Computed values

Nb$_2$MoZn (P4/mmm) by PET-OMat-S (machine-learned potential) → bulk modulus 163 GPa
MgZnSe$_2$ (R3m) by DFT-PBEsol → bulk modulus 55 GPa
Pb3SnSSe3 (Cm) by PET-MAD-S 1.6 (machine-learned potential) → bulk modulus 39 GPa
rock-salt barium monotelluride by DFT-PBEsol → bulk modulus 32 GPa; vs measured: bulk modulus 29.4 GPa
Sr$_2$AuAl$_7$ (P$\bar{4}$m2) by DFT-PBEsol → bulk modulus 63 GPa
NbSn$_2$S$_6$ (R$\bar{3}$) by rVV10 → bulk modulus 37 GPa
Ni$_2$AuSn$_2$ (P3m1) by DFT-PBEsol → bulk modulus 134 GPa
Ti$_2$PtPd (P4/mmm) by DFT-PBEsol → bulk modulus 197 GPa
Cu$_2$HgGeSTe$_2$Se (Cm) by PET-OMat-S (machine-learned potential) → bulk modulus 50 GPa
Zr5Cr (P4/mmm) by DFT-PBEsol → bulk modulus 104 GPa
MgLaCuGa$_2$ (I$\bar{4}$m2) by MACE-MPA-0 (machine-learned potential) → bulk modulus 60 GPa
VCu$_7$ (Fm$\bar{3}$m) by DFT-HSE06 → bulk modulus 119 GPa
CdPb$_3$SeTe$_3$ (R3m) by SevenNet-l3i5 (machine-learned potential) → bulk modulus 41 GPa
HfZn$_3$ (Pm$\bar{3}$m) by PET-OMAD-S (machine-learned potential) → bulk modulus 76 GPa
VCo$_3$Te$_4$ (P$\bar{4}$3m) by DFT (LDA) → bulk modulus 58 GPa
Hf$_5$Cr (P4/mmm) by PET-OMat-S (machine-learned potential) → bulk modulus 96 GPa
Sn2PtS2Se4 (P3m1) by rVV10 → bulk modulus 42 GPa
Na$_2$Ag$_2$Br$_3$I (P4/mmm) by PET-OMAD-S (machine-learned potential) → bulk modulus 33 GPa
Zr2CuP (Amm2) by PET-OMat-S (machine-learned potential) → bulk modulus 139 GPa
VSnS$_2$Te$_2$ (P3m1) by rVV10 → bulk modulus 34 GPa
LaCo$_2$Sn$_2$B (P4/mmm) by DFT-PBEsol (remark: doubtful: it relaxed to a cell whose proportions differ from the given one's by over 8%) → bulk modulus 123 GPa
HfTi2Ru3Fe3Ge3 (Imm2) by DFT-PBEsol → bulk modulus 234 GPa
MoNi$_6$Zn (P4/mmm) by DFT-PBEsol → bulk modulus 226 GPa
IrPtGeSi (Pmc2$_1$) by DFT-PBEsol → bulk modulus 192 GPa